In experiments on unstrained SmRuSi (P4/nmm), a = 4.183, c = 6.686 Å (diffraction). Within PBEsol, SmRuSi in P4/nmm, No. 129 (under biaxial strain of +0.8% in the (001) plane) is found to have a lattice parameter a of 4.237 Å, a length of lattice vector c of 6.628 Å, a mass density of 7.801 g/cm^3, an average nearest-neighbour interatomic distance of 2.620 Å, a shortest Ru–neighbor distance in the first coordination shell of 2.406 Å and a longest Ru–X distance (X = first-shell neighbor) of 2.406 Å.

Within PBE, Mg4As2O9 in P-3c1 is found to have a lattice parameter a of 5.068 Å, a length of lattice vector c of 13.71 Å, a mass density of 4.258 g/cm^3, an average nearest-neighbour interatomic distance of 1.902 Å, a shortest Mg–neighbor distance in the first coordination shell of 2.034 Å and a longest Mg–X distance (X = first-shell neighbor) of 2.232 Å.